We ran MACE-MPA-0 (machine-learned potential) on Li1 O1 (P4₂/mmc, no. 131) (on the lattice of AgO) (remark: without LO-TO splitting) and found that its maximum zone-center phonon frequency (no LO-TO splitting) is 309 cm^-1. In the lab, unstrained Li1 O1 (P63/mmc) shows a highest zone-centre phonon of 790 cm⁻¹ (powder, Raman).
When O4 Si1 Sn1 (Cmmm, no. 65) is calculated with hybrid DFT (HSE06), the calculated Eg is 4.01 eV.